Calculated properties

| Compound | Space group | Case | Theory | Remark | Result | experiment |
|---|---|---|---|---|---|---|
| monoclinic BeHg3Zn2Te6 | Cm, monoclinic | neutral vacant Zn site (site 2 of 2), 36 atoms per supercell | HSE06 | doubtful: the k-mesh, or the interpolation on it, may be too coarse | calculated width of the largest electronic gap close to EF 1.044 eV | - |
| orthorhombic CaSc2SiN4 | Cmcm, orthorhombic | neutral vacant N site (next to 4 Sc), 48 atoms per supercell | HSE06 | - | calculated width of the largest electronic gap close to EF 1.225 eV; calculated HOMO-LUMO gap 0.000 eV | - |
| monoclinic Cd2Zn4S5Se | Cm, monoclinic | neutral Se interstitial, 36 atoms per supercell | DD-PBE0 | - | calculated width of the largest electronic gap close to EF 2.321 eV; calculated HOMO-LUMO gap 2.321 eV | - |
| orthorhombic CaSn2S4 | Ama2, orthorhombic | neutral vacant S site (2-fold site), 28 atoms per supercell | HSE06 | - | calculated width of the largest electronic gap close to EF 1.988 eV; calculated HOMO-LUMO gap 1.988 eV | - |
| monoclinic Sr2MoO5 | C2/m, monoclinic | Pb substitutional on Sr (6-fold site), on 1 of 8 sublattice sites | DSH | - | calculated width of the largest electronic gap close to EF 5.731 eV; calculated HOMO-LUMO gap 5.731 eV | - |
| AlB4N5 | Imm2 | - | mBEEF | - | calculated width of the largest electronic gap close to EF 3.983 eV; calculated HOMO-LUMO gap 3.983 eV | - |
| quadruple perovskite CaCu3Mn4O12 | Im-3, cubic | - | HSE06 | doubtful | calculated width of the largest electronic gap close to EF 1.213 eV; calculated HOMO-LUMO gap 1.213 eV; largest single-site spin moment (m_max) 2.922 μ_B | - |
| orthorhombic SrSnO3 | Pnma | Mg substituting for Sr, 1 in 8 | r2SCANh | - | calculated width of the largest electronic gap close to EF 3.459 eV; calculated HOMO-LUMO gap 3.459 eV | undoped SrSnO3 (orthorhombic, Pnma): optical gap 3.88 eV (powder, UV-Vis reflectance) |
| Ca2Ta2O7 | Fd-3m | Pd substituting for Ca, 1 in 8 | HSE06 | - | calculated width of the largest electronic gap close to EF 2.251 eV; calculated HOMO-LUMO gap 2.251 eV | - |
| SnC | P3m1 | neutral Sn interstitial, 30-atom cell | r²SCAN | - | calculated width of the largest electronic gap close to EF 0.431 eV; calculated HOMO-LUMO gap 0.431 eV | - |
| B3 zinc oxide | - | Sn substitutional on Zn, on 1 of 16 sublattice sites | PBEsol | - | calculated width of the largest electronic gap close to EF 0.913 eV; calculated HOMO-LUMO gap 0.913 eV | undoped ZnO (zinc blende, F-43m): band gap 3.27 eV |
| NiGa2O4 | Imma | F substituting for O (next to 3 Ga and 1 Ni), 1 in 16 | HSE06 | not the ground state; doubtful: the moment doesn't fit the electron count, so bands are partly filled on this k-mesh | calculated width of the largest electronic gap close to EF 2.426 eV; calculated HOMO-LUMO gap 0.000 eV; net spin magnetisation per cell 7.75 μ_B; largest single-site spin moment (m_max) 1.726 μ_B | NiGa2O4 (alloy, Fd-3m): band gap 3.8 eV (film, spectroscopic ellipsometry) |
| monoclinic CdZnGeO4 | Cm, monoclinic | - | r2SCAN+D3(BJ)-ATM | - | calculated width of the largest electronic gap close to EF 1.126 eV; calculated HOMO-LUMO gap 1.126 eV | - |
| monoclinic RuPSe | P21/c, monoclinic | Te substitutional on P, with 12.5% tellurium | HSE06 | - | calculated width of the largest electronic gap close to EF 0.391 eV; calculated HOMO-LUMO gap 0.000 eV | - |
| cubic AlN (aluminum nitride) | F-43m, cubic | Li substitutional on Al, on 1 of 27 sublattice sites | TASK | - | calculated width of the largest electronic gap close to EF 3.918 eV; calculated HOMO-LUMO gap 0.000 eV | undoped AlN (zincblende, F-43m): band gap 5.34 eV |
| wurtzite CdTe | P63mc | neutral Te-on-Cd antisite, 36-atom cell | HSE06@PBE | - | calculated width of the largest electronic gap close to EF 1.258 eV; calculated HOMO-LUMO gap 1.258 eV | CdTe (P63mc): band gap 1.47 eV (film, UV-Vis absorption) |